First-principles data

When zinc and hafnium co-doped zinc blende GaN, 12.5 at.% Zn and 12.5 at.% Hf on the cation sublattice (zero stress, one Ga36Zn6Hf6N48 special quasirandom structure (SQS)) is calculated with DFT (LDA) (remark: not checked against measurements), the unit-cell edge length a is 4.519 Å.
We ran DFT (r2SCAN) on a random substitutional Cu0.917Ge0.083 alloy with the fcc structure and found that its unit-cell edge length a is 3.609 Å, its Cu-Cu bond length (average) is 2.549 Å, its ⟨r_Cu-Ge⟩, mean bond length is 2.565 Å and its Ge-Ge bond length (average) is 2.810 Å.
When layered hexagonal GaN alloyed with Zn and Hf (16.7% and 16.7% of the cation sublattice, respectively), flat layers imposed (zero stress, one Ga32Zn8Hf8N48 special quasirandom structure (SQS)) is calculated with DFT (r2SCAN) (remark: not checked against measurements), the unit-cell edge length a is 3.393 Å and the c lattice parameter is 4.714 Å.
When AlN (P6_3mc, No. 186) (wurtzite-type crystal structure) is calculated with DFT (r2SCAN), the lattice parameter along the a axis is 3.105 Å and the unit-cell parameter c is 4.975 Å.
We ran DFT (r2SCAN) on CaGe (Cmcm, No. 63) (cell edges c, a, b in order of increasing length) and found that its lattice parameter along the a axis is 4.558 Å, its cell length b is 10.786 Å and its unit-cell parameter c is 4.006 Å. Experimentally, it has a = 4.57, b = 10.832, c = 3.998 Å (single crystal, 200 K, single-crystal X-ray diffraction, on the paper's own axes).
We ran RPBE on rock-salt SnP (Fm-3m, No. 225) and found that its lattice parameter along the a axis is 5.634 Å. Experiment gives it a = 5.536 Å (NaCl type, high-pressure phase quenched to ambient, powder X-ray diffraction).
We ran DFT (r2SCAN) on La-substituted polar orthorhombic ZrO2 with La on 6.25% of cation sites and 1.56% of the O sites vacant to compensate it ((111) film, 0% biaxial strain, one Zr30La2O63 SQS) (remark: not checked against measurements) and found that its unit-cell edge length a is 5.313 Å, its b-axis lattice constant is 5.100 Å and its c lattice parameter is 5.149 Å.
We ran DFT (r2SCAN) on CdY2Ge2 (P4/mbm, No. 127) and found that its lattice parameter along the a axis is 7.295 Å and its unit-cell parameter c is 4.201 Å.
When perovskite SrTiO3 with 1 Ti replaced by Hf in a supercell of 4 formula units (epitaxial (110) film, 0% in-plane biaxial strain, P1 symmetry, axes apc ≤ bpc) is calculated with DFT-PBEsol (remark: not checked against measurements; for one orientation of the dopants), the unit-cell edge length a is 3.934 Å, the b-axis length is 3.942 Å, the unit cell parameter c is 3.942 Å, the unit-cell volume per formula unit (V/Z) is 61.13 Å3, the average bond angle at anions shared by neighboring octahedra is 165.8 ° and the maximum deviation of the cell angles from 90° is 0.1 °.
We ran DFT (r2SCAN) on Ta2N (P-3m1, No. 164) and found that its lattice parameter along the a axis is 3.0738 Å and its unit-cell parameter c is 4.8948 Å. When it is measured, a = 3.048, c = 4.918 Å (Mo2C type, pseudohexagonal).
When nonpolar layered hexagonal Al0.75Sc0.25N in which the layers are held flat, beryllium substitutes for 6.25% of the cations and 2.08% of the nitrogen sites are left empty to compensate (zero stress, one Al33Sc12Be3N47 special quasirandom structure (SQS)) is calculated with DFT (LDA) (remark: not checked against measurements), the unit-cell edge length a is 3.369 Å and the c lattice parameter is 4.184 Å.
When wurtzite BeO containing 33.3 at.% zinc relative to total cations (zero stress, one Be32Zn16O48 special quasirandom structure (SQS)) is calculated with DFT (r2SCAN) (remark: not checked against measurements), the unit-cell edge length a is 2.873 Å and the c lattice parameter is 4.658 Å.
When wurtzite GaN containing 8.33 at.% yttrium relative to total cations ((0001) film, +1% biaxial strain, one Ga44Y4N48 SQS) is calculated with DFT-PBEsol (remark: not checked against measurements), the unit-cell edge length a is 3.268 Å and the c lattice parameter is 5.184 Å.
We ran DFT (r2SCAN) on Al0.75Sc0.25N (wurtzite), O content 6.25% of anion sites, compensating cation vacancies 2.08% of cation sites ((0001) film, -3% biaxial strain, one Al35Sc12N45O3 SQS) (remark: not checked against measurements) and found that its unit-cell edge length a is 3.128 Å and its c lattice parameter is 5.143 Å.
We ran DFT (r2SCAN) on CaTl3 (Pm-3m) and found that its lattice parameter along the a axis is 4.824 Å. Measurements on it find a = 4.804 Å (ordered Cu3Au type).
We ran RPBE on Heusler InAg2Li (Fm-3m, No. 225) and found that its lattice parameter along the a axis is 6.7443 Å. Measurements on InAg2Li (Fm-3m) find a = 6.57 Å (290 K, X-ray powder diffraction).
We ran r²SCAN+rVV10 on Y-substituted polar orthorhombic Hf0.5Zr0.5O2 with Y on 6.25% of cation sites and 1.56% of the O sites vacant to compensate it ((111) film, +3% biaxial strain, one Hf15Zr15Y2O63 SQS) (remark: not checked against measurements) and found that its unit-cell edge length a is 5.323 Å, its b-axis lattice constant is 5.124 Å and its c lattice parameter is 5.137 Å.
When NaCl-type GaN with 25% Ca and 25% Hf substitution on the cation sublattice (zero stress, one Ga24Ca12Hf12N48 special quasirandom structure (SQS)) is calculated with DFT (r2SCAN) (remark: not checked against measurements), the unit-cell edge length a is 4.565 Å.
We ran r²SCAN+rVV10 on B/Y co-substituted wurtzite AlN with cation-site fractions of 8.33% B and 8.33% Y (zero stress, one Al40B4Y4N48 special quasirandom structure (SQS)) (remark: not checked against measurements) and found that its unit-cell edge length a is 3.138 Å and its c lattice parameter is 4.949 Å.
We ran DFT-PBEsol on polar orthorhombic (Pca21) Hf0.25Zr0.75O2 with uncompensated vacancies on 6.25% of the O sites (stress-free, one quasi-random Zr24Hf8O60 cell) (remark: not checked against measurements) and found that its unit-cell edge length a is 5.242 Å, its b-axis lattice constant is 5.045 Å and its c lattice parameter is 5.032 Å.
We ran DFT-PBEsol on Ce-substituted Pca2₁ HfO2, 6.25% of cation sites ((001) film, -3% biaxial strain, one Hf30Ce2O64 SQS) (remark: not checked against measurements) and found that its unit-cell edge length a is 5.090 Å, its b-axis lattice constant is 4.894 Å and its c lattice parameter is 5.182 Å.
When Pb-substituted polar orthorhombic HfO2 with Pb on 6.25% of cation sites and 3.12% of the O sites vacant to compensate it (zero stress, one Hf30Pb2O62 special quasirandom structure (SQS)) is calculated with DFT (r2SCAN) (remark: not checked against measurements), the unit-cell edge length a is 5.280 Å, the b-axis lattice constant is 5.023 Å and the c lattice parameter is 5.097 Å.
We ran DFT (LDA) on anatase TiO2 ((101) film at +2% biaxial strain, space group C2/m, the ideal anatase cell's axes) (remark: not checked against measurements) and found that its unit-cell edge length a is 3.695 Å, its b-axis length is 3.817 Å, its unit cell parameter c is 9.602 Å, its unit-cell volume per formula unit (V/Z) is 33.85 Å3 and its maximum deviation of the cell angles from 90° is 1.5 °.
When Mg3Pd (P63/mmc) is calculated with DFT (r2SCAN), the lattice parameter along the a axis is 4.631 Å and the unit-cell parameter c is 8.347 Å.
When wurtzite GaN with Zn on 16.7% of the cation sites and Ti on 16.7% of the cation sites ((0001) film at +2% biaxial strain, one quasi-random Ga32Zn8Ti8N48 cell) is calculated with DFT-PBEsol (remark: not checked against measurements), the unit-cell edge length a is 3.275 Å and the c lattice parameter is 5.111 Å.
When polar orthorhombic (Pca21) HfO2 ((101) film at +1% biaxial strain) is calculated with DFT (LDA) (remark: not checked against measurements), the unit-cell edge length a is 5.185 Å, the b-axis lattice constant is 5.027 Å and the c lattice parameter is 5.002 Å.
When Pca2₁ HfO2 with Gd on 3.12% and Nb on 3.12% of the cation sites (zero stress, one Hf30GdNbO64 special quasirandom structure (SQS)) is calculated with DFT-PBEsol (remark: not checked against measurements), the unit-cell edge length a is 5.236 Å, the b-axis lattice constant is 5.026 Å and the c lattice parameter is 5.050 Å.
We ran hybrid DFT (HSE06) on wurtzite AlN with Nd on 16.7% of the cation sites (stress-free, one quasi-random Al40Nd8N48 cell) (remark: not checked against measurements) and found that its unit-cell edge length a is 3.241 Å and its c lattice parameter is 5.146 Å.
When an anatase TiO2 supercell of 8 formula units with 2 Ti replaced by Gd and 1 O vacancy (lowest in energy of the arrangements tried, cell shape and volume relaxed, space group P1, parent anatase cell axes with a ≤ b) is calculated with DFT (LDA) (remark: not checked against measurements; the anatase cell is probably only metastable; the anatase cell is partly reconstructed), the unit-cell edge length a is 3.513 Å, the b-axis length is 3.552 Å, the unit cell parameter c is 10.538 Å, the unit-cell volume per formula unit (V/Z) is 32.65 Å3 and the maximum deviation of the cell angles from 90° is 4.9 °.
We ran r²SCAN+rVV10 on wurtzite Al0.67Sc0.33N with B on 16.7% of the cation sites ((0001) film at -3% biaxial strain, one quasi-random Al24Sc16B8N48 cell) (remark: not checked against measurements) and found that its unit-cell edge length a is 3.122 Å and its c lattice parameter is 5.002 Å.
When Gd-substituted polar orthorhombic HfO2 with Gd on 12.5% of cation sites and 3.12% of the O sites vacant to compensate it ((111) film, +2% biaxial strain, one Hf28Gd4O62 SQS) is calculated with DFT (LDA) (remark: not checked against measurements; the polar phase is strongly distorted), the unit-cell edge length a is 5.223 Å, the b-axis lattice constant is 5.068 Å and the c lattice parameter is 5.097 Å.
We ran r²SCAN+rVV10 on Al0.83Sc0.17N:O in the held-flat layered hexagonal structure, O on 12.5% of anion sites, compensating cation vacancies on 4.17% of cation sites (zero stress, one Al38Sc8N42O6 special quasirandom structure (SQS)) (remark: not checked against measurements) and found that its unit-cell edge length a is 3.360 Å and its c lattice parameter is 4.194 Å.